First-principles data

MgCr₂O₄ in Fd3̄m, #227; RPBE; length of lattice vector a 8.469 angstrom; vs lab value: a = 8.333 Å (diffraction)
BaMn₂P₂ in I4/mmm, #139; r2SCAN0; theoretical energy band gap 2.00 eV
Pb₂VO₂(SeO₃)₂Cl in P2₁, #4; BLYP; theoretical energy band gap 1.75 eV; vs lab value: Pb2VO2(SeO3)2Cl (monoclinic): band gap 2.41 eV
zinc-blende InAs in F-43m; DFT-LDA; length of lattice vector a 6.026 angstrom; vs lab value: a = 6.058 Å (sphalerite, 298 K)
antifluorite K2Se in Fm-3m; r2SCAN0; cell volume per atom 37.5 Å³/atom; vs lab value: volume 37.69 Å³/atom (diffraction)
OsGe₂ in C2/m, #12; GGA-PBE; cell volume per atom 16.1 Å³/atom
EuIrGe₃ in I4mm, #107; vdW-DF-cx; cell volume per atom 19.4 Å³/atom
Zr₃Al in Pm3̄m, #221; DFT-LDA; length of lattice vector a 4.290 angstrom; vs lab value: a = 4.372 Å (Cu3Au type)
NaLuS₂ in R3̄m, #166; SCAN; length of lattice vector a 3.867 angstrom; cell parameter along the c axis 19.707 angstrom; vs lab value: a = 3.891, c = 19.85 Å (300 K, diffraction)
antifluorite Li2Te in Fm-3m; r²SCAN; length of lattice vector a 6.512 angstrom; vs lab value: a = 6.5 Å (fluorite, X-ray diffraction)
Ba₃Dy₂P₄S₁₆ in Pbcn, #60, on the r2SCAN structure; r2SCANh (remark: 4f levels left out); theoretical energy band gap 3.37 eV
rock-salt MnO in Fm-3m; AM05 (remark: in its own antiferromagnetic order); magnetic moment 0.00 μ_B/atom
rhombohedral B4C in R-3m; r²SCAN; cell volume per atom 7.4 Å³/atom
rock-salt NaF in Fm3̄m, #225; rVV10; ω_TO(Γ) 255 cm^-1; vs lab value: zone-centre TO phonon 239 cm⁻¹ (table mostly at 300 K)
Yb in Fm-3m; DFT-LDA; cell volume per atom 29.7 Å³/atom; vs lab value: Yb (P63/mmc): volume 41.63 Å³/atom (diffraction)
herzenbergite (SnS); HSE; length of lattice vector a 11.372 angstrom; b 3.957 angstrom; cell parameter along the c axis 4.493 angstrom; vs lab value: a = 11.201, b = 3.988, c = 4.332 Å (powder XRD, on the paper's own axes)
elpasolite Cs₂AgInCl₆, on the r2SCAN+rVV10 structure; HISS; theoretical smallest direct band-gap energy E_g,dir 3.03 eV
full-Heusler Ni2HfSn in Fm-3m; r2SCAN+D3; E_f -0.51 eV per atom
C15 LuFe2 in Fd-3m; PBE+D3; μ_spin(Lu) 0.23 μ_B; μ_spin(Fe) 1.72 μ_B; vs lab value: ordered moment 1.67 μB (for Fe, polarized neutron scattering)
Ni in Fm-3m; AM05; magnetic moment 0.64 μ_B/atom; vs lab value: saturation moment per atom 0.6 μB (fcc)
HfAu₂ in I4/mmm, #139; revTPSS; length of lattice vector a 3.514 angstrom; cell parameter along the c axis 8.707 angstrom; vs lab value: a = 3.527, c = 8.663 Å (MoSi2 type)
Cd₄As₂Br₃ in Pa3̄, #205; GGA-PBE; cell volume per atom 30.1 Å³/atom; vs lab value: volume 27.95 Å³/atom (150 K, diffraction)
orthorhombic LuFeO₃ in Pnma, #62, on the r2SCAN+U structure; PBEsol with its own U and V; μ_spin(Fe) 3.88 μ_B; vs lab value: LuFeO3 (P63cm): ordered moment 2.84 μB (for Fe, at 6 K, by neutron diffraction, on a bulk sol-gel sample)
BaMgF4 in Cmc21; r2SCANh; length of lattice vector a 4.117 angstrom; b 14.452 angstrom; cell parameter along the c axis 5.808 angstrom; vs lab value: a = 4.126, b = 14.518, c = 5.821 Å (orthorhombic BaZnF4 type, single crystal, Cmc21 setting, single-crystal diffraction data from literature, on the paper's own axes)
CdGeP₂ chalcopyrite, on the r2SCAN structure; HSE; theoretical smallest direct band-gap energy E_g,dir 1.67 eV; vs lab value: band gap 1.72 eV (chalcopyrite)
CsTbCdSe₃ in Cmcm, #63; PBE+D3; E_f -1.37 eV per atom
Tl2CdSnSe4 in I-42m, on the r2SCAN+rVV10 structure; mBJ; theoretical energy band gap 1.22 eV; vs lab value: band gap 1.32 eV (300 K, optical absorption)
1T-CrTe₂; GGA-PBE; μ_spin(Cr) 2.70 μ_B
RbBO₂ in R3̄c, #167; PET-OMat (a learned potential that was trained on PBE), at its own relaxed structure and not DFT's; E_f -2.27 eV per atom; vs lab value: formation enthalpy -232 kcal/mol (298 K)
orthorhombic ZnSiN2 in Pna21; r2SCAN0; theoretical smallest direct band-gap energy E_g,dir 6.35 eV
CuFeS2 in I-42d; optB86b-vdW; μ_spin(Fe) 2.87 μ_B; vs lab value: ordered moment 3.9 μB (chalcopyrite, for Fe)
chalcopyrite CuInTe₂; r2SCAN0; theoretical smallest direct band-gap energy E_g,dir 1.95 eV; vs lab value: band gap 0.96 eV